DFT results

Formula & Space group & Case & Functional & Remark & Volume [Å³ per atom] & observed \\
\hline
Ti2Sn & P63/mmc & - & DFT-r2SCAN & - & 18.1 & volume = 17.81 Å³/atom (diffraction) \\
MnNi4Pt3 & P4/mmm, No. 123 & biaxially strained by +0.5% in the (001) plane & PET-OMat-S (machine-learned potential) & not the ground state & 13.1 & - \\
Ba3OS4Si & R3m, No. 160 & at p = 2 GPa & r2SCAN+SOC & - & 26.8 & - \\
ordered FeAl1.5Ga0.5 & C2, No. 5 & - & DFT-r2SCAN & - & 12.5 & - \\